First-principles data

Experiment gives ZnSe (F-43m) a volume of 22.76 Å³/atom (diffraction). At the r2SCAN level, NaCl-type ZnSe shows a cell volume per atom of 18.8 Å3/atom.